Simulation summary

PBE+D3(BJ) run on HfTe₅ [Cmcm, No. 63], +1% biaxial strain parallel to (010) finished: unit-cell parameter a = 3.995 angstrom, b-axis length = 14.21 angstrom, c-axis lattice parameter = 13.62 angstrom, theoretical density = 7.010 g/cc, average nearest-neighbor distance ⟨dNN⟩ = 2.892 angstrom, distance from tellurium to the closest atom in its first coordination shell = 2.790 angstrom [measured: HfTe5 (Cmcm): a = 3.974, b = 14.492, c = 13.73 Å (diffraction, on the paper's own axes); unstrained HfTe5 (Cmcm): density 6.858 g/cm³ (X-ray lattice constants)]
MACE-MPA-0 (machine-learned potential) run on PtAg [P63/mmc] finished: heat of formation = -0.04 eV/atom
DFT (PBEsol) run on B1 MgS finished: me* = 0.34 m_0
PET-MAD-S 1.6 (machine-learned potential) run on TaNbN₂ [P3m1, No. 156] (remark: without LO-TO splitting) finished: highest phonon wavenumber at q = 0 (without LO–TO splitting) = 700 cm⁻¹
DFT (PBE) run on ScTaO₄ [P-4m2, No. 115] finished: lowest optical phonon frequency at Γ (imaginary shown as negative) = -134.9 cm⁻¹, mean electronic dielectric constant ε∞ = 6.030, long-wavelength refractive index n∞ averaged over polarisation directions = 2.456, Δn (ne − no) = -0.295
PET-OMAD-S (machine-learned potential) run on NbP [I4₁md, No. 109], -0.8% biaxial strain parallel to (001) finished: energy relative to the unstrained structure = 1.990 meV per atom, ⟨σ∥⟩ (tension positive) = -2.564 GPa
PET-OMat-S (machine-learned potential) run on GaBP₂ [P3m1, No. 156], -0.8% biaxial strain parallel to (0001) finished: lowest optical phonon frequency at Γ (imaginary shown as negative) = 126.5 cm⁻¹
DFT (PBE) run on Mg4SeTe3 [P3m1], -0.75% biaxial strain in the (0001) plane finished: unit-cell parameter a = 4.487 angstrom, c-axis lattice parameter = 14.77 angstrom, theoretical density = 3.603 g/cc, average nearest-neighbor distance ⟨dNN⟩ = 2.721 angstrom, distance from selenium to the closest atom in its first coordination shell = 2.591 angstrom, d_max from Se to its first coordination shell = 2.680 angstrom
SevenNet-0 (machine-learned potential) run on In₅As₃Sb₂ [Imm2, No. 44] finished: lowest optical phonon frequency at Γ (imaginary shown as negative) = 36.09 cm⁻¹
PET-OMat-S (machine-learned potential) run on CrTiTaN₃ [P3m1, No. 156] finished: G_VRH = 113.4 GPa, aggregate Young's modulus Y (VRH) = 296.3 GPa, single-crystal elastic constant C11 = 427.0 GPa, single-crystal elastic constant C12 = 166.9 GPa, single-crystal elastic constant C13 = 196.1 GPa, single-crystal elastic constant C33 = 332.7 GPa
SevenNet-0 (machine-learned potential) run on In₂PAs [R3m, No. 160] finished: heat of formation = -0.22 eV/atom
DFT (PBEsol) run on TaRuRhCo [Pmmm, No. 47] finished: unit-cell parameter a = 3.738 angstrom, b-axis length = 3.770 angstrom, c-axis lattice parameter = 3.811 angstrom, theoretical density = 13.72 g/cc, average nearest-neighbor distance ⟨dNN⟩ = 2.655 angstrom, distance from tantalum to the closest atom in its first coordination shell = 2.655 angstrom
SCAN run on Hf2VNb3N6 [P3m1] (remark: doubtful: it includes the strain energy of another functional's geometry) finished: heat of formation = -1.40 eV/atom
vdW-DF run on Sn₃PtS₈ [R-3m, No. 166] finished: calculated electronic band gap = 0.95 eV
HSE06@PBE run on In₂GaAlS₆ [P-6m2, No. 187], under 1 GPa pressure finished: calculated direct band gap = 1.113 eV
DFT (PBEsol) run on Ga4PAs2Sb [P1], P1 order with 60% unlike pairs finished: theoretical density = 5.163 g/cc, average nearest-neighbor distance ⟨dNN⟩ = 2.427 angstrom, unit-cell parameter a = 6.995 angstrom, b-axis length = 8.090 angstrom, c-axis lattice parameter = 8.091 angstrom
DFT (PBEsol) run on HgBa₂Ca₂Mn₃O₈ [P4/mmm, No. 123] finished: calculated electronic band gap = 0.00 eV
vdW-DF-cx run on TaVSn₂S₆TeSe [P3m1, No. 156], (0001) biaxial strain, ε∥ = +2.4%, ε⊥ = 0 finished: D(E) averaged from about 0.4 eV below to about 0.4 eV above EF = 0.430 states/eV per atom, DOS spin polarization near EF = 38.93 %, highest spin moment of any atom = 1.409 μB
DFT (r2SCAN) run on Al₄ZrC₄ [P-3m1, No. 164], under 16 GPa pressure finished: V/N = 11.0 Å³/atom
DFT-LDA run on RuN [F-43m, No. 216] finished: V/N = 11.3 Å³/atom
RPBE run on InGa [R-3m] (remark: doubtful) finished: D(E) averaged from about 0.2 eV below to about 0.2 eV above EF = 0.404 states/eV per atom
DFT (PBEsol) run on TaNbCN [P6₃mc, No. 186], +1.6% biaxial strain parallel to (0001) finished: perpendicular strain ε⊥ along the (0001) normal = -1.032 %
DFT (PBE) run on NbMoSi₄ [Cmmm, No. 65] finished: theoretical density = 5.871 g/cc, average nearest-neighbor distance ⟨dNN⟩ = 2.662 angstrom, unit-cell parameter a = 4.601 angstrom, b-axis length = 8.051 angstrom, c-axis lattice parameter = 4.600 angstrom, average Nb-site bond length (10 nearest neighbors) = 2.667 angstrom
GLLB-SC run on Ge3Si3N8 [P-6] finished: calculated direct band gap = 4.665 eV